DFT results

- TaNb₁₁, (001)-oriented film, roughly 15 Å in thickness, outermost Nb sites occupied by Cr: DFT (PBEsol) WF 3.89 eV
- HfSbTe (No. 12), neutral Te vacancy, 30-atom host supercell: HSE06 hybrid DFT density of electronic states g(E) within roughly 0.4 eV on either side of the Fermi level 0.172 states/eV per atom
- FrNa₂Bi(1 0 0) surface (No. 59), 8.2-Å-thick slab: r2SCAN meta-GGA E_vac − E_VBM 3.06 eV
- Sn2SiGeO8 (C2), neutral Sn interstitial, 24-atom cell: PBEsol+D3(BJ) theoretical largest gap near EF 1.352 eV, theoretical electronic gap between occupied and empty levels 1.352 eV
- Cd4ZnS4Se (Cm), neutral S vacancy (site 3 of 4), 30-atom cell: TPSSh theoretical largest gap near EF 1.912 eV, theoretical electronic gap between occupied and empty levels 1.912 eV
- Ta₂Rh₂In, (001)-oriented film, thickness: approx. 8 Å, indexing: ordered cell, substitution: V for outermost Ta: PBEsol+SOC density of electronic states g(E) within roughly 0.2 eV on either side of the Fermi level 1.488 states/eV per atom, maximum local spin moment 1.870 Bohr magnetons, highest atom-resolved orbital moment mL in absolute value 0.018 Bohr magnetons
- ordered PbS₀.₆₂₅Se₀.₃₇₅ (No. 6), neutral Pb on the S site (site 1 of 5), 32-atom host supercell: DFT-LDA (remark: doubtful: the moment doesn't fit the electron count, so bands are partly filled on this k-mesh) total magnetic moment per cell 1.468 Bohr magnetons, maximum local spin moment 0.398 Bohr magnetons
- Sr₃LaAg₂Zn₂ (No. 8): r2SCAN meta-GGA heat of formation -0.23 eV atom⁻¹
- Hf2IrAl3 (R-3m): DFT (PBEsol) density of electronic states g(E) within roughly 0.4 eV on either side of the Fermi level 0.661 states/eV per atom
- NaBeP(1 0 0) surface (No. 129), 13.1-Å-thick slab: sX-LDA E_vac − E_VBM 4.05 eV
- 1T-TaS₂, Ru substitutional on Ta, x_Ru = 11.1%: r2SCAN+rVV10 a-axis length 3.362 Å, unit-cell edge length c 5.962 Å, average distance from the impurity site to the 6 nearest atoms 2.436 Å, relative change in volume per atom 0.177 %
- Y₂NO (No. 166), Cl substitutional on N, 1 of 7 replaced: r2SCAN meta-GGA density of electronic states g(E) within roughly 0.4 eV on either side of the Fermi level 0.255 states/eV per atom
- Ca2IrInN (P4/mmm): r2SCAN meta-GGA density of electronic states g(E) within roughly 0.4 eV on either side of the Fermi level 0.428 states/eV per atom
- chalcopyrite CuInTe₂, Ga substitutional on In, 1 of 8 replaced: DFT (PBEsol) substitutional energy 0.01 eV
- Zr₃S₃Se₂Te (No. 8), 2D sheet, layer count 1: rev-vdW-DF2 density of electronic states g(E) within roughly 0.2 eV on either side of the Fermi level 0.205 states/eV per atom
- 4H-SiC, Ag substitutional on Si (site 1 of 2), x_Ag = 6.25%: PBEsol+D3 (remark: doubtful) theoretical largest gap near EF 0.752 eV; vs experiment: undoped SiC (4H polytype, P63mc): band gap 3.26 eV